Benchmark for KVO(AsO4) (Pna21)

Volume. Calculations give 14.27 Å³/atom with r2SCAN+U. Experiment gives 14.31 Å³/atom (150 K, diffraction).